Calculated properties

B2 MgLa / revTPSS / V/N 30 Å³ per atom [lab value: volume = 31.29 Å³/atom (diffraction)]
monoclinic CrS / vdW-DF2 / E_form -0.6 eV/atom [lab value: formation enthalpy = -0.8063 eV/atom (monoclinic, 298 K)]
V2FeO4 in No. 227 / rVV10 / V/N 11 Å³ per atom [lab value: volume = 10.79 Å³/atom (diffraction)]
C15 LuRh2 in Fd-3m / LDA / E_form -0.7 eV/atom
α-MnS in Fm-3m / r2SCAN / a 5.174 Å [lab value: a = 5.23 Å (α, cubic)]
Ni3Sn-type Mg0.75Cd0.25 / HSE06 / Debye temperature 312 K [lab value: Debye temperature = 290 K (calorimetric, low-temperature limit)]
wolframite-type MgMoO4 in P2/c / r²SCANh / E_form -2.5 eV/atom [lab value: MgMoO4 (C2/m): formation enthalpy = -329.9 kcal/mol (298 K)]
LuCd4O10B3 in No. 8 / PBE+D3 / V/N 12 Å³ per atom [lab value: volume = 11.77 Å³/atom (293 K, diffraction)]
chalcopyrite GaCuSe2 / revPBE / bulk modulus B 54 GPa [lab value: bulk modulus = 71 GPa (chalcopyrite)]
Fe2Ge3 in No. 116 / r²SCAN+D3 / a 5.535 Å / unit cell dimension c 8.960 Å [lab value: a = 5.585, c = 8.94 Å]
H-phase AlTi2N / vdW-DF-cx / bulk modulus B 164 GPa [lab value: bulk modulus = 169 GPa (powder, synchrotron X-ray diffraction in a diamond anvil cell to about 50 GPa)]
Cs2AgInCl6 double perovskite in Fm-3m / PBE0 / a 10.596 Å [lab value: a = 10.47 Å (cubic double perovskite (elpasolite), 300 K, powder XRD)]